Relaxed structures from a DFT study of interstitial Au in PbZrO3 (Pbam)

They can include metastable forms and reference structures, such as a clean host or a free molecule. Learned potentials proposed many of the starting structures, and made any amorphous part.

A periodic cell (AuO48Pb16Zr16, charge +3), relaxed in r2SCAN:
81
Lattice="-5.9157 0 8.2202 5.9157 0 8.2202 0 11.8259 0" pbc="T T T"
O 0.11 2.925 1.911
O -0.288 9.122 1.884
Zr -1.437 7.392 2.041
Zr 1.455 4.598 2.084
O 0.086 6.034 2.175
O 0.087 0.092 2.3
O -1.514 1.78 4.095
O 1.675 4.174 4.125
Pb -1.771 4.404 4.069
O -1.614 7.763 4.102
O 1.286 9.982 4.096
Pb 1.811 7.453 4.199
Pb -1.149 10.265 4.162
Pb 1.441 1.598 4.828
O 3.084 5.841 5.842
O 0.032 0.028 5.878
O -2.773 5.744 5.898
O 2.95 11.807 6.037
Zr -1.532 1.443 6.115
O 0.127 6.061 6.051
Zr -1.436 7.384 6.135
Zr -4.389 10.25 6.131
O -2.962 11.777 6.092
Zr 4.4 1.458 6.173
Zr 1.429 4.542 6.173
Zr 1.525 10.308 6.174
O -3.18 8.65 6.339
O 2.711 8.655 6.289
O -0.262 9.087 6.322
O 0.138 2.887 6.357
O -2.89 2.974 6.444
O 3.039 3.005 6.361
Pb -4.539 1.368 7.507
Pb -1.806 4.452 8.064
O -1.181 1.138 8.215
O 4.694 1.176 8.199
Pb 4.158 4.352 8.195
O -4.147 4.817 8.215
O 1.804 4.829 8.216
O -1.772 7.078 8.208
O 4.148 7.121 8.213
Pb -4.184 7.383 8.175
Pb 1.713 7.404 8.217
Pb -1.236 10.324 8.186
Pb 4.689 10.398 8.204
O -4.733 10.545 8.193
O 1.183 10.601 8.209
Pb 1.208 1.483 8.312
O -2.958 2.92 10.042
O 0.113 2.909 10.047
O 3.076 3.05 9.965
O 2.686 8.634 10.124
O -3.176 8.66 10.088
O -0.264 9.082 10.101
Zr -4.426 10.201 10.242
Zr 1.532 10.322 10.249
Au -4.399 1.49 10.273
Zr -1.394 1.469 10.271
Zr 4.306 1.463 10.27
Zr 1.442 4.484 10.269
Zr -1.405 7.366 10.252
O 3.008 11.745 10.341
O -2.996 0.006 10.367
O 0.169 6.068 10.417
O 0.104 0.088 10.542
O -2.801 5.789 10.581
O 3.069 5.846 10.621
Pb 1.764 7.408 12.19
Pb 1.199 1.486 12.269
O -1.357 1.777 12.311
O 1.695 4.108 12.307
O -1.616 7.75 12.319
O 1.279 9.993 12.305
Pb -1.164 10.185 12.32
Pb -1.774 4.443 12.398
O 0.123 0.115 14.094
O 0.118 6.035 14.233
Zr 1.425 4.494 14.341
Zr -1.403 7.384 14.399
O 0.09 2.935 14.492
O -0.281 9.115 14.499

A periodic cell (AuO48Pb16Zr16, charge +1), relaxed in r2SCAN:
81
Lattice="-5.9157 0 8.2202 5.9157 0 8.2202 0 11.8259 0" pbc="T T T"
O -0.207 9 1.712
O 0.171 2.847 1.864
Zr 1.437 4.495 2.023
Zr -1.434 7.393 2.052
Zr 1.419 10.29 2.056
O 0.02 5.952 2.178
O -0.025 0.002 2.418
O -1.482 1.808 4.107
Pb 0.894 1.837 4.103
O 1.619 4.198 4.105
Pb -1.813 4.477 4.091
Pb 1.78 7.354 4.116
O -1.628 7.773 4.106
O 1.101 9.803 4.106
Pb -1.237 10.445 4.112
O -0.019 0.006 5.795
O -2.924 5.884 5.761
O 2.986 5.894 5.846
O 0.04 5.971 6.035
O -2.934 11.798 6.092
Zr -1.561 1.458 6.205
Zr 1.439 4.492 6.187
Zr -1.432 7.391 6.162
Zr 1.418 10.289 6.158
Zr -4.35 10.356 6.209
O 2.969 11.817 6.165
O 0.163 2.853 6.348
O 2.754 8.726 6.342
O 3.146 3.069 6.373
O -3.157 8.703 6.413
O -2.799 3.064 6.467
O -0.22 9.012 6.492
Pb 1.268 1.507 8.12
Pb 4.656 10.322 8.134
O -1.157 1.129 8.227
O 4.757 1.129 8.206
Pb -1.728 4.386 8.228
Pb 4.191 4.383 8.199
O -4.116 4.806 8.214
O 1.799 4.803 8.218
O -1.791 7.045 8.211
O 4.122 7.042 8.221
Pb -4.186 7.423 8.237
Pb 1.731 7.422 8.201
O -4.748 10.674 8.227
O 1.168 10.672 8.204
Pb -4.645 1.513 8.302
Pb -1.263 10.324 8.304
O 0.201 2.84 9.915
O 3.132 3.081 9.979
O 2.771 8.714 10.014
O -2.761 3.079 10.061
O -3.151 8.739 10.084
O -0.174 8.991 10.09
Zr 4.355 1.457 10.225
Zr -1.424 7.332 10.243
Zr 1.564 10.356 10.224
Zr -1.406 1.534 10.272
Zr 1.444 4.43 10.272
O -2.949 11.823 10.268
O 2.97 11.811 10.341
O 0.011 5.889 10.384
O 0.051 0.01 10.636
O -2.942 5.906 10.586
O 2.979 5.895 10.671
Au -2.95 -0.001 12.327
Pb 1.25 1.361 12.321
O -1.094 2.017 12.326
O 1.639 4.042 12.325
Pb -1.769 4.481 12.319
Pb 1.834 7.379 12.333
O -1.585 7.621 12.327
Pb -0.895 9.974 12.329
O 1.474 10.004 12.327
O 0.056 0.013 14.017
O 0.026 5.901 14.267
Zr -1.406 1.534 14.379
Zr 1.448 4.429 14.376
Zr -1.422 7.328 14.411
O -0.18 8.995 14.563
O 0.191 2.85 14.742

A periodic cell (AuO48Pb16Zr16, charge -1), relaxed in r2SCAN with forces of up to 0.12 eV/Å left:
81
Lattice="-5.9157 0 8.2202 5.9157 0 8.2202 0 11.8259 0" pbc="T T T"
O 0.143 2.879 1.88
O -0.169 8.992 1.912
Zr 1.421 4.513 2.03
Zr -1.428 7.421 2.046
O -0.02 5.935 2.186
O 0.029 0.042 2.394
O -1.599 1.722 4.109
Pb 0.887 1.865 4.104
O 1.666 4.21 4.107
Pb -1.84 4.507 4.102
Pb 1.771 7.478 4.116
O -1.687 7.768 4.109
O 1.243 9.892 4.108
Pb -1.113 10.325 4.108
O -2.944 5.887 5.75
O 0.029 0.04 5.829
O 2.963 5.909 5.913
O -0.01 5.941 6.032
Zr -1.561 1.452 6.197
Zr 1.422 4.51 6.186
Zr -1.428 7.419 6.173
Zr -4.387 10.355 6.196
Zr 1.504 10.396 6.196
O 0.14 2.881 6.345
O -0.172 8.992 6.304
O -2.922 11.773 6.251
O 3.118 3.052 6.395
O -3.17 8.704 6.43
O 2.757 8.734 6.371
O -2.811 3.059 6.483
O 3.026 11.727 6.704
O -1.091 1.163 8.215
O 4.823 1.16 8.223
Pb 1.278 1.494 8.15
Pb -1.744 4.358 8.246
Pb 4.171 4.362 8.187
O -4.147 4.808 8.209
O 1.769 4.806 8.227
O -1.776 7.068 8.21
O 4.138 7.066 8.227
Pb 1.737 7.469 8.175
Pb 4.549 10.414 8.17
O -4.85 10.581 8.201
O 1.072 10.577 8.235
Pb -4.63 1.49 8.285
Pb -4.178 7.469 8.27
Pb -1.366 10.415 8.27
O -2.9 11.737 9.717
O 0.156 2.86 9.963
O -2.794 3.058 10.042
O 3.109 3.064 9.959
O 2.75 8.707 10.007
O -3.149 8.748 10.062
Zr 4.353 1.453 10.238
O -0.193 8.989 10.176
Zr -4.411 10.4 10.243
Zr 1.529 10.354 10.243
O 2.994 11.772 10.188
Zr -1.487 1.466 10.286
Zr 1.417 4.423 10.264
Zr -1.431 7.349 10.251
O -0.004 5.894 10.421
O -2.966 5.924 10.523
O 0.041 0.024 10.64
O 2.966 5.892 10.687
Au -2.907 0.224 12.33
Pb 1.208 1.459 12.326
O -0.99 2.138 12.329
O 1.65 4.044 12.328
Pb -1.76 4.465 12.325
Pb 1.822 7.375 12.333
O -1.695 7.637 12.329
Pb -0.97 10.049 12.331
O 1.502 10.052 12.329
O 0.043 0.025 14.012
O 0.003 5.899 14.235
Zr -1.483 1.469 14.372
Zr 1.419 4.422 14.393
Zr -1.43 7.346 14.408
O -0.197 8.992 14.48
O 0.154 2.863 14.694

A periodic cell (AuO48Pb16Zr16, charge -3), relaxed in r2SCAN with forces of up to 0.14 eV/Å left:
81
Lattice="-5.9157 0 8.2202 5.9157 0 8.2202 0 11.8259 0" pbc="T T T"
O 0.009 0.009 1.7
O 0.19 2.841 1.925
Zr 1.438 4.459 2.022
O -0.253 9.018 1.997
O 0.009 5.933 2.275
O -0.982 1.435 4.108
Pb 1.397 1.675 4.147
O 1.632 4.064 4.108
Pb -1.719 4.551 4.146
Pb 1.748 7.302 4.079
O -1.674 7.754 4.105
Pb -1.377 10.132 4.102
O 1.041 10.405 4.11
O -2.941 5.892 5.731
O 2.91 5.933 5.754
O -0.039 5.891 5.93
Zr -1.513 1.439 6.131
Zr 1.506 10.377 6.139
O -3 0.007 6.16
O -2.745 3.144 6.206
Zr 1.438 4.478 6.197
Zr -1.465 7.37 6.191
O 2.738 8.701 6.215
O -0.232 9.002 6.215
O 2.978 11.82 6.159
O 0.226 2.816 6.261
O 3.197 3.177 6.308
O -3.213 8.654 6.328
O -0.002 0.003 6.517
Pb -4.687 1.448 8.239
Pb 1.222 1.461 8.201
O -1.501 1.696 8.198
O 4.397 1.689 8.234
Pb -1.705 4.108 8.228
Pb 4.207 4.108 8.227
O -4.139 4.645 8.225
O 1.77 4.64 8.213
O -1.772 7.197 8.213
O 4.127 7.197 8.224
Pb -4.232 7.7 8.213
Pb 1.701 7.692 8.207
O -4.5 10.103 8.229
O 1.398 10.091 8.216
Pb -1.189 10.391 8.205
Pb 4.73 10.38 8.239
O 0.008 0.022 9.631
O 0.167 2.88 10.062
O -2.739 3.156 10.122
O 2.673 8.633 10.115
O 3.135 3.11 10.23
Zr -1.443 7.324 10.246
Zr 4.455 7.355 10.246
O -3.223 8.654 10.211
O -0.276 9.029 10.186
Zr 4.408 1.44 10.306
Zr -1.448 1.475 10.322
Zr 1.431 4.492 10.255
O 0.028 5.952 10.292
Zr -4.403 10.377 10.302
Zr 1.437 10.357 10.347
O -2.904 11.791 10.266
O 2.93 11.813 10.288
O -2.981 5.917 10.691
O 2.996 5.878 10.702
Au 0.021 0.053 12.343
O -1.949 1.898 12.331
Pb 1.937 1.854 12.332
O 1.456 4.157 12.332
Pb -1.796 4.345 12.344
Pb 1.771 7.468 12.314
O -1.523 7.622 12.33
O 1.979 9.893 12.329
Pb -1.85 9.983 12.292
Zr -1.453 1.472 14.346
Zr 1.44 10.352 14.314
Zr 1.421 4.495 14.413
O -0.02 5.906 14.368
Zr -1.446 7.334 14.403
O -0.22 8.981 14.518
O 0.191 2.854 14.601
O 0.001 0.011 15.031

A periodic cell (AuO48Pb16Zr16, charge -2, atomic moments summing to 0.6 μB), relaxed in r2SCAN with forces of up to 0.29 eV/Å left:
81
Lattice="-5.9157 0 8.2202 5.9157 0 8.2202 0 11.8259 0" pbc="T T T"
O -0.005 11.821 1.688
O 0.212 2.811 2.044
Zr 1.43 4.46 2.03
Zr -1.448 7.36 2.032
O -0.234 9.012 2.072
O -0.003 5.917 2.28
O -1.177 1.391 4.11
Pb 1.332 1.706 4.115
O 1.676 4.097 4.11
Pb -1.709 4.566 4.128
Pb 1.735 7.284 4.094
O -1.709 7.726 4.108
Pb -1.332 10.115 4.105
O 1.183 10.438 4.109
O -2.926 5.88 5.793
O 2.902 5.944 5.813
O -0.025 5.899 5.935
O -0.228 9.009 6.141
O -3.013 0.014 6.231
Zr -1.501 1.422 6.167
O 0.217 2.808 6.175
O -2.773 3.096 6.155
Zr 1.429 4.467 6.19
Zr -1.45 7.367 6.185
O 2.751 8.725 6.193
Zr 1.503 10.39 6.162
O 2.986 11.818 6.239
O 3.208 3.193 6.313
O -3.22 8.641 6.326
O -0.007 11.82 6.531
Pb -4.718 1.475 8.173
O -1.434 1.762 8.218
O 4.489 1.764 8.22
Pb -1.739 4.125 8.21
Pb 4.176 4.134 8.234
O -4.168 4.564 8.224
O 1.749 4.57 8.214
O -1.744 7.264 8.215
O 4.167 7.257 8.224
Pb -4.19 7.687 8.239
Pb 1.73 7.68 8.194
O -4.56 10.041 8.215
O 1.347 10.035 8.226
Pb -1.177 10.363 8.247
Pb 4.737 10.357 8.196
Pb 1.201 1.476 8.259
O 0.001 0.011 9.642
O -2.715 3.184 10.127
O 2.685 8.633 10.112
O 2.912 0.004 10.205
O 0.209 2.831 10.203
O -2.913 11.802 10.208
Zr 4.415 1.426 10.272
Zr -1.482 1.478 10.323
O 3.13 3.084 10.276
Zr 1.427 4.507 10.252
O 0.013 5.936 10.259
Zr -1.439 7.318 10.25
O -3.18 8.71 10.251
O -0.268 9.038 10.299
Zr 1.472 10.349 10.333
Zr -4.413 10.395 10.278
O -3.002 5.938 10.626
O 3 5.875 10.646
Au 0.025 0.056 12.334
O -1.999 1.89 12.33
Pb 1.881 1.941 12.327
O 1.492 4.243 12.33
Pb -1.803 4.314 12.335
Pb 1.783 7.5 12.324
O -1.573 7.552 12.33
Pb -1.805 9.897 12.319
O 1.993 9.919 12.329
Zr -1.486 1.476 14.338
Zr 1.471 10.347 14.325
Zr 1.42 4.508 14.409
O -0.015 5.911 14.4
Zr -1.443 7.323 14.406
O -0.249 9.02 14.372
O 0.219 2.819 14.455
O -0.006 0.003 15.017

A periodic cell (AuO48Pb16Zr16, atomic moments summing to 0.8 μB), relaxed in r2SCAN:
81
Lattice="-5.9157 0 8.2202 5.9157 0 8.2202 0 11.8259 0" pbc="T T T"
O -0.179 8.987 1.79
O 0.178 2.845 1.887
Zr 1.433 4.494 2.025
Zr -1.425 7.405 2.049
Zr 1.467 10.337 2.039
O -0.001 5.93 2.18
O -0.008 0.006 2.418
O -1.519 1.771 4.106
Pb 0.914 1.827 4.103
O 1.657 4.184 4.105
Pb -1.825 4.485 4.089
Pb 1.784 7.404 4.116
O -1.642 7.766 4.107
O 1.169 9.836 4.106
Pb -1.173 10.402 4.113
O 0 0.01 5.797
O -2.932 5.887 5.753
O 2.986 5.889 5.863
O 0.022 5.95 6.035
Zr -1.554 1.458 6.196
Zr 1.435 4.491 6.185
Zr -1.423 7.402 6.165
Zr 1.467 10.336 6.174
Zr -4.362 10.356 6.198
O -2.93 11.793 6.17
O 0.169 2.852 6.327
O 3.135 3.056 6.393
O -3.161 8.702 6.421
O 2.755 8.72 6.362
O -0.192 8.999 6.417
O -2.794 3.066 6.469
O 2.989 11.781 6.505
Pb 1.296 1.476 8.129
Pb 4.617 10.355 8.144
O -1.101 1.148 8.208
O 4.812 1.148 8.225
Pb -1.732 4.376 8.233
Pb 4.186 4.375 8.191
O -4.124 4.803 8.211
O 1.792 4.799 8.22
O -1.784 7.046 8.21
O 4.13 7.042 8.223
Pb -4.182 7.44 8.244
Pb 1.735 7.437 8.196
O -4.808 10.64 8.208
O 1.107 10.639 8.223
Pb -4.618 1.48 8.298
Pb -1.3 10.357 8.294
O -2.936 11.795 9.924
O 0.182 2.844 9.964
O -2.768 3.07 10.042
O 3.138 3.084 9.979
O 2.77 8.717 10.001
O -3.147 8.737 10.066
O -0.185 8.989 10.126
Zr 4.362 1.456 10.234
Zr -1.426 7.334 10.245
Zr 1.554 10.354 10.235
Zr -1.446 1.491 10.256
Zr 1.433 4.421 10.266
O 2.973 11.806 10.262
O 0.008 5.891 10.395
O 0.042 0.01 10.634
O -2.948 5.907 10.569
O 2.969 5.9 10.68
Au -2.919 0.086 12.326
Pb 1.204 1.407 12.321
O -1.095 2.029 12.326
O 1.646 4.044 12.325
Pb -1.769 4.453 12.317
Pb 1.836 7.357 12.339
O -1.64 7.636 12.327
Pb -0.932 10.003 12.328
O 1.486 10.033 12.326
O 0.049 0.014 14.016
O 0.028 5.906 14.255
Zr -1.445 1.492 14.395
Zr 1.436 4.418 14.383
Zr -1.422 7.33 14.409
O -0.194 8.996 14.526
O 0.171 2.854 14.691

A periodic cell (AuO48Pb16Zr16, charge +2, atomic moments summing to 0.9 μB), relaxed in r2SCAN:
81
Lattice="-5.9157 0 8.2202 5.9157 0 8.2202 0 11.8259 0" pbc="T T T"
O -0.215 9.001 1.713
O 0.212 2.808 1.901
Zr 1.449 4.489 2.026
Zr 1.407 10.275 2.039
Zr -1.435 7.386 2.055
O 0.017 5.935 2.185
O -0.016 0.002 2.441
O -1.396 1.837 4.107
Pb 0.894 1.804 4.107
O 1.616 4.096 4.106
Pb -1.803 4.483 4.094
Pb 1.755 7.364 4.115
O -1.615 7.759 4.106
O 1.144 9.826 4.106
Pb -1.23 10.437 4.111
O -0.012 0.006 5.773
O -2.932 5.891 5.775
O 2.98 5.898 5.781
O 0.036 5.954 6.027
O -2.936 11.804 6.046
Zr -1.557 1.456 6.208
Zr 1.451 4.488 6.185
Zr -1.434 7.384 6.158
Zr 1.407 10.275 6.173
Zr -4.353 10.364 6.21
O 2.97 11.817 6.155
O 0.203 2.816 6.312
O -2.783 3.07 6.443
O 3.163 3.079 6.396
O -3.162 8.711 6.406
O 2.737 8.716 6.369
O -0.227 9.012 6.493
Pb 1.287 1.512 8.117
Pb 4.639 10.317 8.126
O -1.15 1.125 8.216
O 4.766 1.125 8.217
Pb -1.724 4.392 8.209
Pb 4.194 4.391 8.218
O -4.11 4.801 8.22
O 1.806 4.802 8.212
O -1.798 7.04 8.217
O 4.117 7.042 8.215
Pb -4.191 7.422 8.214
Pb 1.725 7.42 8.222
O -4.756 10.68 8.216
O 1.16 10.679 8.215
Pb -4.628 1.517 8.307
Pb -1.278 10.319 8.311
O 0.215 2.833 9.921
O -2.743 3.088 10.038
O 3.146 3.083 9.998
O 2.765 8.721 10.022
O -3.168 8.728 10.059
O -0.208 9.021 10.131
Zr 4.361 1.455 10.223
Zr -1.441 7.334 10.244
Zr 1.565 10.363 10.223
Zr -1.395 1.547 10.256
Zr 1.445 4.439 10.276
O -2.947 11.822 10.277
O 0 5.894 10.396
O 2.97 11.814 10.387
O 0.042 0.007 10.654
O -2.945 5.904 10.651
O 2.972 5.902 10.657
Pb 1.241 1.373 12.321
O -1.134 1.994 12.326
O 1.625 4.058 12.325
Pb -1.743 4.471 12.32
Pb 1.823 7.36 12.334
O -1.591 7.72 12.327
Pb -0.89 10.001 12.324
O 1.398 9.982 12.326
Au -2.948 11.824 12.326
O 0.047 0.012 13.998
O 0.016 5.909 14.256
Zr -1.395 1.548 14.395
Zr 1.448 4.439 14.374
Zr -1.438 7.333 14.409
O -0.216 9.029 14.523
O 0.205 2.843 14.737

A periodic cell (AuO48Pb16Zr16, charge +4, atomic moments summing to 0.9 μB), relaxed in r2SCAN:
81
Lattice="-5.9157 0 8.2202 5.9157 0 8.2202 0 11.8259 0" pbc="T T T"
O -0.277 9.117 1.841
O 0.132 2.916 1.885
Zr -1.434 7.396 2.024
Zr 1.462 4.6 2.068
O 0.064 6.01 2.167
O 0.098 0.106 2.297
Pb -1.748 4.428 4.018
O -1.528 1.785 4.097
O 1.676 4.143 4.107
O -1.612 7.749 4.092
O 1.275 9.977 4.078
Pb 1.811 7.449 4.2
Pb -1.146 10.257 4.164
Pb 1.389 1.615 4.783
O 0.03 0.044 5.818
O 3.084 5.837 5.82
O -2.716 5.673 5.93
O 2.891 0.039 5.986
O 0.161 6.091 6.03
Zr -1.55 1.441 6.126
Zr 4.374 1.467 6.132
Zr -1.433 7.381 6.122
Zr -4.393 10.226 6.117
Zr 1.434 4.548 6.157
Zr 1.521 10.303 6.155
O -2.976 11.779 6.16
O 0.136 2.874 6.3
O 3.021 2.994 6.325
O -3.174 8.642 6.344
O 2.715 8.663 6.272
O -0.273 9.107 6.295
O -2.977 2.884 6.529
Pb -4.613 1.321 7.486
Pb -1.812 4.485 8.052
O -1.129 1.122 8.203
O 4.726 1.166 8.176
Pb 4.176 4.375 8.175
O -4.135 4.845 8.212
O 1.798 4.814 8.2
O -1.76 7.067 8.2
O 4.136 7.104 8.2
Pb -4.189 7.383 8.174
Pb 1.716 7.393 8.198
Pb -1.25 10.33 8.184
Pb 4.686 10.389 8.19
O -4.745 10.621 8.186
O 1.181 10.626 8.189
Pb 1.251 1.472 8.284
O -2.945 2.915 10.01
O 3.119 3.081 9.97
O 0.17 2.865 10.065
O 2.69 8.642 10.12
O -3.155 8.681 10.067
O -0.252 9.081 10.114
Au -4.378 1.488 10.233
Zr -1.373 1.472 10.248
Zr -1.402 7.363 10.242
Zr -4.424 10.204 10.233
Zr 1.539 10.331 10.228
O -2.984 0.008 10.345
Zr 4.315 1.472 10.264
Zr 1.454 4.482 10.258
O 2.973 11.796 10.308
O 0.169 6.058 10.409
O 0.073 0.047 10.564
O -2.798 5.79 10.584
O 3.056 5.861 10.612
Pb 1.75 7.416 12.134
Pb 1.223 1.497 12.229
Pb -1.151 10.189 12.243
O -1.341 1.789 12.3
O 1.704 4.104 12.311
O -1.598 7.748 12.312
O 1.296 10.005 12.3
Pb -1.765 4.454 12.38
O 0.143 0.138 14.102
O 0.115 6.018 14.237
Zr 1.432 4.494 14.336
Zr -1.394 7.387 14.383
O 0.097 2.918 14.541
O -0.256 9.1 14.533

A periodic cell (AuO48Pb16Zr16, charge +5), relaxed in r2SCAN with forces of up to 0.12 eV/Å left:
81
Lattice="-5.9157 0 8.2202 5.9157 0 8.2202 0 11.8259 0" pbc="T T T"
O -0.264 9.13 1.803
O 0.145 2.919 1.853
Zr -1.43 7.405 2.017
Zr 1.465 4.611 2.076
O 0.067 6.017 2.17
O 0.114 0.134 2.31
Pb -1.723 4.457 4.004
O -1.562 1.789 4.117
O 1.677 4.138 4.103
O -1.606 7.737 4.091
O 1.268 9.995 4.066
Pb 1.806 7.448 4.218
Pb -1.15 10.232 4.167
Pb 1.331 1.605 4.731
O -0.019 0.025 5.808
O 3.075 5.848 5.815
O -2.686 5.605 5.948
O 2.849 0.07 5.988
O 0.171 6.093 6.02
Zr 4.337 1.473 6.097
Zr -1.43 7.367 6.125
Zr -1.547 1.434 6.161
Zr 1.435 4.541 6.156
Zr 1.511 10.3 6.156
O -3.042 11.813 6.24
O 0.115 2.866 6.274
O 3.024 3.001 6.326
O 2.725 8.676 6.266
O -0.266 9.09 6.285
O -3.163 8.643 6.359
O -3.102 2.753 6.697
Pb -4.685 1.235 7.434
Pb -1.81 4.505 8.099
O -1.091 1.111 8.208
O 4.836 1.147 8.16
Pb 4.184 4.393 8.179
O 1.794 4.808 8.201
O -4.128 4.891 8.222
O -1.756 7.057 8.204
O 4.132 7.095 8.199
Pb -4.197 7.375 8.194
Pb 1.714 7.383 8.191
Pb -1.251 10.322 8.188
Pb 4.65 10.398 8.196
O 1.18 10.629 8.184
O -4.766 10.784 8.178
Pb 1.274 1.475 8.279
O -2.936 2.921 9.965
O 3.133 3.077 9.965
O 0.183 2.864 10.07
O 2.694 8.644 10.124
O -3.144 8.71 10.054
O -0.245 9.088 10.122
Au -4.366 1.5 10.156
Zr -1.356 1.479 10.242
Zr -1.396 7.369 10.245
Zr -4.424 10.22 10.242
Zr 1.545 10.338 10.218
O -2.979 0.024 10.308
Zr 4.328 1.481 10.287
Zr 1.465 4.478 10.262
O 2.99 11.803 10.263
O 0.179 6.063 10.414
O 0.077 0.046 10.571
O -2.785 5.791 10.587
O 3.062 5.864 10.612
Pb 1.743 7.407 12.104
Pb 1.245 1.501 12.213
Pb -1.152 10.19 12.215
O -1.342 1.802 12.298
O 1.716 4.092 12.329
O -1.579 7.755 12.316
O 1.31 10.016 12.299
Pb -1.757 4.474 12.383
O 0.133 0.137 14.073
O 0.096 5.979 14.245
Zr 1.514 10.191 14.319
Zr 1.437 4.487 14.354
Zr -1.392 7.385 14.385
O 0.123 2.867 14.588
O -0.231 9.087 14.58

A periodic cell (AuO48Pb16Zr16, charge -4, atomic moments summing to 0.6 μB), relaxed in r2SCAN with forces of up to 0.55 eV/Å left:
81
Lattice="-5.9157 0 8.2202 5.9157 0 8.2202 0 11.8259 0" pbc="T T T"
O -0.01 0 1.697
O 0.199 2.827 1.85
O -0.209 8.995 1.85
Zr 1.446 4.461 2.021
Zr -1.5 1.471 2.106
Zr 1.484 10.356 2.104
O -0.007 5.912 2.261
O -0.916 1.463 4.111
Pb 1.53 1.635 4.112
O 1.583 4.039 4.108
Pb -1.748 4.543 4.107
Pb 1.733 7.277 4.112
O -1.596 7.786 4.11
Pb -1.546 10.19 4.109
O 0.898 10.365 4.108
O -2.944 5.904 5.712
O 2.933 5.918 5.71
O -0.005 5.913 5.957
O 2.897 0.071 6.129
Zr -1.498 1.468 6.116
Zr 1.486 10.353 6.112
O -2.916 11.758 6.125
O -2.741 3.159 6.186
Zr 1.448 4.458 6.198
Zr -1.459 7.363 6.198
O 2.717 8.652 6.193
O 3.168 3.159 6.288
O -3.187 8.663 6.283
O 0.197 2.828 6.367
O -0.211 8.997 6.369
O -0.007 11.824 6.521
Pb 1.338 1.381 8.093
Pb -1.343 10.433 8.095
O -1.637 1.648 8.192
O 4.277 1.649 8.249
Pb -1.681 4.085 8.247
Pb 4.234 4.09 8.195
O -4.135 4.659 8.221
O 1.778 4.663 8.218
O -1.794 7.165 8.218
O 4.125 7.16 8.221
Pb -4.249 7.741 8.191
Pb 1.667 7.736 8.245
O -4.294 10.179 8.247
O 1.623 10.179 8.19
Pb -4.583 1.386 8.347
Pb 4.567 10.439 8.343
O -0.007 11.824 9.505
O 0.132 2.895 10.006
O -0.137 8.924 9.998
O 2.736 8.668 10.149
O -2.741 3.164 10.156
O 3.187 3.174 10.247
Zr 1.425 4.476 10.248
Zr -1.437 7.349 10.248
Zr 4.455 7.365 10.241
O -3.02 0.072 10.313
Zr -1.402 1.446 10.293
O -0.011 5.909 10.339
O -3.186 8.668 10.252
Zr 1.391 10.375 10.292
O 2.999 11.759 10.311
O -2.986 5.923 10.727
O 2.968 5.909 10.728
Pb 1.913 1.745 12.324
O -1.879 1.908 12.331
O 1.461 4.092 12.329
Pb -1.773 4.327 12.323
Pb 1.758 7.495 12.336
O -1.474 7.736 12.33
O 1.862 9.915 12.328
Pb -1.922 10.082 12.335
Au -0.018 11.816 12.329
O -0.002 5.916 14.319
Zr -1.404 1.45 14.367
Zr 1.424 4.475 14.411
Zr -1.438 7.348 14.412
Zr 1.388 10.38 14.366
O 0.124 2.9 14.657
O -0.145 8.929 14.658
O -0.01 0.001 15.153

A periodic cell (AuO48Pb16Zr16, charge -1), relaxed in r2SCAN with forces of up to 0.15 eV/Å left:
81
Lattice="-5.9157 0 8.2202 5.9157 0 8.2202 0 11.8259 0" pbc="T T T"
O 0.069 2.86 1.788
O -0.22 9.046 1.929
Zr 1.421 4.416 2.052
O -0.012 5.937 2.131
Zr -1.486 7.44 2.078
O 0.028 0.008 2.419
Pb 1.735 7.347 3.963
Pb -1.14 10.337 3.964
Pb 1.258 1.502 4.13
O -1.275 1.817 4.127
O 1.369 4.16 4.124
O -1.575 7.688 4.128
O 1.322 10.002 4.135
Pb -1.713 4.426 4.272
O -2.92 5.815 5.833
O 0.104 0.118 5.894
O -3.002 0.002 5.975
O 2.497 6.305 5.981
O 3.126 11.657 5.984
Zr -1.552 1.434 6.151
Zr 4.367 1.477 6.153
Zr 1.462 4.425 6.155
O -0.201 5.737 6.185
Zr -1.44 7.394 6.17
Zr -4.409 10.335 6.158
Zr 1.55 10.365 6.158
O 2.566 2.532 6.263
O -2.808 3.116 6.269
O -3.209 8.642 6.285
O -0.102 8.925 6.44
O -0.054 2.984 6.589
O 2.904 8.877 6.574
Pb -1.575 4.416 7.915
Pb 1.228 1.61 8.125
Pb -4.3 7.306 8.129
Pb 1.731 7.388 8.059
Pb 4.566 10.271 8.11
O -1.317 1.09 8.211
O 4.675 1.172 8.21
O 1.767 4.625 8.22
O -4.338 4.724 8.19
O 4.223 7.036 8.227
O -1.827 7.116 8.206
Pb -1.155 10.296 8.236
O -4.685 10.637 8.206
O 1.189 10.693 8.226
Pb -4.704 1.486 8.275
Pb 4.338 4.527 8.834
O -0.01 2.948 10.029
O 2.814 8.758 9.993
O -0.176 8.985 9.996
O -3.123 8.744 10.145
Zr -1.532 1.374 10.247
O 2.971 2.916 10.162
O -2.932 2.963 10.155
Zr -1.452 7.431 10.226
Zr -4.383 10.332 10.248
Zr 4.362 1.416 10.305
Zr 1.45 4.434 10.254
O -0.032 5.911 10.345
Zr 1.53 10.335 10.288
O 3.048 11.692 10.497
O -2.949 11.765 10.478
O 3.019 5.816 10.559
O -3.016 5.909 10.552
O -0.017 11.791 10.607
Pb -1.497 4.329 11.591
O -1.313 1.778 12.323
O 1.418 4.165 12.328
O -1.656 7.594 12.334
O 1.315 9.928 12.322
Pb -1.215 10.379 12.392
Pb 1.173 1.48 12.455
Pb 1.695 7.38 12.482
O -0.027 11.753 13.967
Au -1.509 4.441 14.303
O 0.432 6.415 14.315
Zr 1.355 4.445 14.373
Zr -1.464 7.355 14.372
O 0.431 2.503 14.547
O -0.266 9.054 14.595
